Calculated properties

In<sub>3</sub>AlAs<sub>4</sub> (R3m, rhombohedral), +1.6% uniaxial strain along [11-20] by r²SCAN → c-axis length 41.50 angstrom, ρ 5.119 g/cm3, nearest-neighbor distance averaged over all atoms 2.569 angstrom, min. In–1NN distance 2.620 angstrom, distance from In to its farthest first-shell neighbor 2.656 angstrom, mean lateral strain ε<sub>lat</sub> -0.427 %
CuInGeO<sub>4</sub> (I-4, tetragonal) by GGA-PBEsol (remark: doubtful) → c-axis length 7.723 angstrom
ZrPtGa (P6<sub>3</sub>/mmc, hexagonal), +0.75% uniaxial strain along [11-20] by r²SCAN → c-axis length 5.984 angstrom, ρ 11.45 g/cm3, nearest-neighbor distance averaged over all atoms 2.701 angstrom, min. Pt–1NN distance 2.568 angstrom, distance from Pt to its farthest first-shell neighbor 2.582 angstrom, mean lateral strain ε<sub>lat</sub> -0.262 %
LaInTe<sub>2</sub> (R3m, rhombohedral), -1% uniaxial strain along [11-20] by r²SCAN → c-axis length 24.80 angstrom, ρ 5.552 g/cm3, nearest-neighbor distance averaged over all atoms 3.277 angstrom, min. Te–1NN distance 3.216 angstrom, distance from Te to its farthest first-shell neighbor 3.607 angstrom, mean lateral strain ε<sub>lat</sub> 0.303 %
CaPdAlSi<sub>2</sub> (I-4m2, tetragonal), +2.4% biaxial strain in the (100) plane by r²SCAN → c-axis length 10.78 angstrom, ρ 4.215 g/cm3, nearest-neighbor distance averaged over all atoms 2.590 angstrom, min. Ca–1NN distance 3.129 angstrom, distance from Ca to its farthest first-shell neighbor 3.429 angstrom, out-of-plane strain normal to (100) -1.642 %
Ba<sub>2</sub>V<sub>2</sub>Se<sub>2</sub>OF<sub>2</sub> (I4/mmm, tetragonal), -0.75% uniaxial strain along [100] by r²SCAN (remark: not the ground state; doubtful: two programs disagree under PBEsol) → c-axis length 19.07 angstrom, distance from F to its farthest first-shell neighbor 3.022 angstrom, mean lateral strain ε<sub>lat</sub> 0.250 %
rutile WO<sub>2</sub> (P4<sub>2</sub>/mnm, tetragonal), +1% biaxial strain in the (100) plane by r²SCAN → c-axis length 2.699 angstrom, ρ 10.78 g/cm3, nearest-neighbor distance averaged over all atoms 1.968 angstrom, min. W–1NN distance 1.968 angstrom, distance from W to its farthest first-shell neighbor 2.049 angstrom, out-of-plane strain normal to (100) -1.127 %; vs experiment: unstrained WO2 (P21/c): density 10.8 g/cm³
Lu<sub>2</sub>C<sub>3</sub>N<sub>6</sub> (R32, rhombohedral), +2.25% biaxial strain in the (10-10) plane by r²SCAN → c-axis length 15.26 angstrom, ρ 4.633 g/cm3, nearest-neighbor distance averaged over all atoms 1.418 angstrom, min. N–1NN distance 1.225 angstrom, distance from N to its farthest first-shell neighbor 1.226 angstrom, out-of-plane strain normal to (10-10) -3.403 %; vs experiment: unstrained Lu2C3N6 (R32): a = 6.273, c = 14.681 Å (293 K, diffraction)